Formula & Symmetry & Case & Functional & Mean atomic volume [Å³ per atom] & expt. \\
\hline
Hg$_{7}$S$_{2}$Te$_{5}$ & R3m & under 0.5 GPa pressure & BEEF-vdW & 34.7 & - \\
B2 nickel monoaluminide & Pm$\bar{3}$m & - & r2SCAN & 11.7 & volume = 11.96 Å³/atom (diffraction) \\
C$_{28}$H$_{26}$Ge$_{2}$ & P$\bar{1}$ & - & rVV10 & 10.4 & - \\
disilver selenide & Cmcm & - & OFR2 & 22.0 & Ag2Se (P212121): volume = 19.80 Å³/atom (diffraction) \\